{"formula": "CrN", "sg": "I4/mmm", "xc": "PET-OMat-S (machine-learned potential)", "cell volume per atom [Å³ per atom]": 8.8, "expt.": "CrN (Fm-3m): volume = 8.92 Å³/atom (diffraction)"}
{"formula": "NbMnC", "sg": "Pnc2", "case": "+1.2% uniaxial strain along [001]", "xc": "PBEsol", "cell volume per atom [Å³ per atom]": 11.7}
{"formula": "Hg2Cr2OF6", "sg": "I4_1/amd, No. 141", "xc": "PBE+U", "cell volume per atom [Å³ per atom]": 14.6}
{"formula": "Si3Ge5", "sg": "Pm, No. 6", "xc": "Tersoff (force field)", "cell volume per atom [Å³ per atom]": 21.6}
{"formula": "vacancy-ordered double perovskite cesium hexachlorotellurate(IV)", "case": "biaxial ε_∥ = -1%, (001) plane", "xc": "PBEsol", "cell volume per atom [Å³ per atom]": 31.1, "expt.": "unstrained Cs2TeCl6 (Fm-3m): volume = 31.65 Å³/atom (diffraction)"}
{"formula": "HfTiGe2", "sg": "Amm2", "xc": "PBEsol", "cell volume per atom [Å³ per atom]": 16.9}
{"formula": "AsGa2AlN4", "sg": "P-42m", "xc": "PET-OMat-S (machine-learned potential)", "cell volume per atom [Å³ per atom]": 12.5}
{"formula": "zinc-blende SiGe", "sg": "F-43m, No. 216", "xc": "optB86b-vdW", "cell volume per atom [Å³ per atom]": 21.6}
{"formula": "K2NaNb3S9", "sg": "P3m1, No. 156", "xc": "PBEsol", "cell volume per atom [Å³ per atom]": 23.0}
{"formula": "NbW3C2N2", "sg": "Pmm2, No. 25", "xc": "PBEsol", "cell volume per atom [Å³ per atom]": 10.3}
{"formula": "TaTi4C5", "sg": "I4/mmm", "xc": "PET-MAD-S 1.6 (machine-learned potential)", "cell volume per atom [Å³ per atom]": 10.4}
{"formula": "SrPbTi2O6", "sg": "Fm-3m, No. 225", "case": "biaxial ε_∥ = -1%, (001) plane", "xc": "PBEsol", "cell volume per atom [Å³ per atom]": 11.8}
{"formula": "InGa4As5", "sg": "Imm2, No. 44", "xc": "GFN1-xTB (tight binding)", "cell volume per atom [Å³ per atom]": 24.2}
{"formula": "YCoF6", "sg": "P4_2/mcm, No. 132", "xc": "PBE+U", "cell volume per atom [Å³ per atom]": 12.3}
{"formula": "TaTi2RuO8", "sg": "Pmmm, No. 47", "xc": "PET-OMat-S (machine-learned potential)", "cell volume per atom [Å³ per atom]": 11.1}
{"formula": "TaNbTe8", "sg": "P422, No. 89", "xc": "PBEsol", "cell volume per atom [Å³ per atom]": 28.4}
{"formula": "In2GaP3", "sg": "I-4m2, No. 119", "case": "biaxial ε_∥ = -2%, (001) plane", "xc": "PBEsol", "cell volume per atom [Å³ per atom]": 23.1}
{"formula": "Mg2PBr", "sg": "P-6m2, No. 187", "xc": "SevenNet-0 (machine-learned potential)", "cell volume per atom [Å³ per atom]": 24.7}
{"formula": "WS2 (tungsten(IV) sulfide)", "sg": "P2_1/c, No. 14", "xc": "AM05", "cell volume per atom [Å³ per atom]": 16.7, "expt.": "WS2 (R3m): volume = 17.74 Å³/atom (diffraction)"}
{"formula": "Y2AlN3", "sg": "C2/m, No. 12", "xc": "PET-OMAD-S (machine-learned potential)", "cell volume per atom [Å³ per atom]": 12.7}
{"formula": "Al4ISe2S", "sg": "Cm, No. 8", "xc": "PBE", "cell volume per atom [Å³ per atom]": 31.3}
{"formula": "SnSiO4", "sg": "Imm2", "xc": "PBEsol", "cell volume per atom [Å³ per atom]": 20.9}
{"formula": "LiAuSe", "sg": "P6_3/mmc, No. 194", "xc": "PBE+D3(BJ)", "remark": "doubtful: it relaxed to a cell whose proportions differ from the given one's by over 8%", "cell volume per atom [Å³ per atom]": 18.9}
{"formula": "CdSc2S4", "sg": "I-4, No. 82", "xc": "PBE", "cell volume per atom [Å³ per atom]": 27.6}